Simulation summary

| crystal | symmetry | system | theory | remark | result | experiment |
|---|---|---|---|---|---|---|
| cubic aluminum antimonide | - | +1.5% [110]/[001] shear strain | r2SCAN | without LO-TO splitting | ω_max(Γ) 316 cm⁻¹ | unstrained AlSb (F-43m): highest zone-centre phonon = 319 cm⁻¹ (infrared reststrahlen reflectivity) |
| Pb₂ZnI₆ | P-31m | at the lattice parameters of Pb₂CdI₆ | r²SCAN+D3(BJ) | without LO-TO splitting | ω_max(Γ) 123 cm⁻¹ | - |
| Be₂Mg₂Se₃Te | R3m | -1% axial strain in the [1-100] direction | LDA | - | elastic strain energy 0.486 meV per atom; axial stress under uniaxial loading (tensile positive) -0.685 GPa | - |
| Zr₂TaIr | Cmmm | - | r²SCAN+D3(BJ) | - | atomic volume 18.7 Å3/atom | - |
| Ba₂Ta₂O₇ | C2/m | - | mTASK | doubtful | mh* (harmonic average over directions) 2.011 m_0 | - |
| Ca₂AsI | R3m | - | HSE06 | - | calculated E_gap 2.35 eV | - |
| α-oxygen | C2/m | - | r²SCAN+D3(BJ) | without LO-TO splitting | ω_max(Γ) 1638 cm⁻¹ | - |
| HfTiN₂Br₂ | P2/m | - | HSE06+D3(BJ) | - | electron effective mass 1.10 m_0 | - |
| Sn₂Si₂CGe₃ | Pmm2 | - | PBEsol | without LO-TO splitting | ω_max(Γ) 481 cm⁻¹ | - |
| ScZrV2As2 | I4mm | - | r2SCAN | without LO-TO splitting | ω_max(Γ) 304 cm⁻¹ | - |
| CaAlYZn | P4mm | - | PBEsol | - | ρ × λ (directional average) 19.25 10⁻¹⁶ Ω m²; ab-plane ρ × λ 18.61 10⁻¹⁶ Ω m²; c-axis resistivity–mean free path product 20.64 10⁻¹⁶ Ω m²; Poisson's ratio from the Hill-averaged bulk and shear moduli 0.239; polycrystalline longitudinal sound velocity 4.829 km/s; shear sound speed (polycrystalline) 2.827 km/s | - |
| Pt₃Pd₆TlCd₂ | C2/m | - | PBEsol | - | bulk modulus B0 184 GPa | - |
| CaMgTi₂O₆ | R3 | - | rigid-ion Morse (force field) | - | shear sound speed (polycrystalline) 4.375 km/s; ΘD (elastic) 644.6 K | - |
| MgTiCu4 | F-43m | - | HSE06 | - | Poisson's ratio from the Hill-averaged bulk and shear moduli 0.317; polycrystalline longitudinal sound velocity 5.210 km/s; shear sound speed (polycrystalline) 2.697 km/s; ΘD (elastic) 373.6 K | - |
| ZrCuPdAl | F-43m | - | r2SCAN | - | density ρ 7.567 g cm⁻³; avg. NN distance rNN 2.739 Å; cell parameter a 6.324 Å; Cu-site bond length averaged over the 8 nearest neighbours 2.739 Å | - |
| ZnAl2Te4 | I-4 | - | PBEsol | - | atomic volume 30.0 Å3/atom | - |
| RbLiHgSe₂ | I-4m2 | - | HSE06 | - | atomic volume 27.5 Å3/atom | - |
| tellurium dioxide (TeO₂) | C2 | - | HSE12 | - | calculated Eg (direct) 4.243 eV | TeO2 (alpha-TeO2 (paratellurite), P41212): smallest direct gap = 3.79 eV (powder, diffuse reflectance spectroscopy) |
| In₂PbCl₆ | R3 | at the lattice parameters of In₂PbBr₆ | r2SCAN | - | static k value 14.8 | - |
| Y4GaAs5 | Imm2 | - | PET-OMat-S (machine-learned potential) | - | lowest optical phonon frequency at Γ (imaginary shown as negative) 29.27 cm⁻¹ | - |
| KZnSb | F-43m | - | PBEsol | - | formation energy per atom -0.12 eV atom⁻¹ | - |
| InGa₃PBi₃ | Amm2 | - | HSE06 | doubtful: it includes the strain energy of another functional's geometry | formation energy per atom -0.02 eV atom⁻¹ | - |
| MgSc2SnN4 | I-42m | - | GW (G₀W₀@r²SCAN) | - | calculated Eg (direct) 3.758 eV | - |
| Mn₅HgS₂Te₄ | P3m1 | - | HISS | not the ground state | net spin moment 2.08 μ_B/atom | - |
| KRbI₂O₆ | Pm | - | SevenNet-l3i5 (machine-learned potential) | - | lowest optical phonon frequency at Γ (imaginary shown as negative) -41.17 cm⁻¹ | - |
| GaB₃Sb₂As₂ | Cm | -2% axial strain in the [010] direction | PET-OMAD-S (machine-learned potential) | - | lowest optical phonon frequency at Γ (imaginary shown as negative) 61.93 cm⁻¹ | - |
| Lu₂AsO₂ | I4/mmm | - | SevenNet-l3i5 (machine-learned potential) | without LO-TO splitting | ω_max(Γ) 580 cm⁻¹ | - |
| Ti3Cu2Al | P4/mmm | - | r2SCAN | - | c-axis resistivity–mean free path product 22.19 10⁻¹⁶ Ω m² | - |
| Li₃In | Fm-3m | 3 GPa | AM05 | - | lowest optical phonon frequency at Γ (imaginary shown as negative) 241.8 cm⁻¹ | - |
| Ti₂MnB₆ | R-3m | - | SCAN | - | density of states N(E) averaged over approximately EF ± 0.2 eV 0.331 states/eV per atom; spin polarisation near the Fermi level 63.52 %; max. atomic spin moment ms 2.963 Bohr magnetons | - |
| Ta6CuSn | Pm-3 | - | r2SCAN | - | atomic volume 17.6 Å3/atom | - |
| Al₂S₂IBr | Cm | +3.6% [010]/[100] shear strain | rev-vdW-DF2 | - | elastic strain energy 0.953 meV per atom; stress in shear 0.297 GPa | - |